DFT results

PET-MAD-S 1.6 (machine-learned potential) run on hexagonal cesium cadmium bromide finished: ΔEf = -1.62 eV atom⁻¹ [expt.: formation enthalpy -743 kJ/mol (powder, 298.1 K, solution calorimetry)]
PBEsol run on potassium hexafluorotitanate [#164] finished: ΔEf = -3.28 eV atom⁻¹
TPSS run on Pd4Ni2Sn2Ge [#6] (remark: doubtful: it includes the strain energy of another functional's geometry) finished: ΔEf = -0.41 eV atom⁻¹
PBE run on Ti2HfCN2 [#71] finished: ΔEf = -1.47 eV atom⁻¹
LDA run on TiSnSSe3 [#6] (remark: doubtful: it includes the strain energy of another functional's geometry) finished: ΔEf = -0.78 eV atom⁻¹
SevenNet-0 (machine-learned potential) run on HfZrSeS2O3, two-dimensional (2D) nanosheet finished: ΔEf = -1.79 eV atom⁻¹
PBE+D3(BJ) run on InNbSe2Te2 [#10] finished: ΔEf = -0.37 eV atom⁻¹
PET-MAD-S 1.6+D3(BJ) (machine-learned potential) run on Bi2Sb2S3Se3 [#6] finished: ΔEf = -0.40 eV atom⁻¹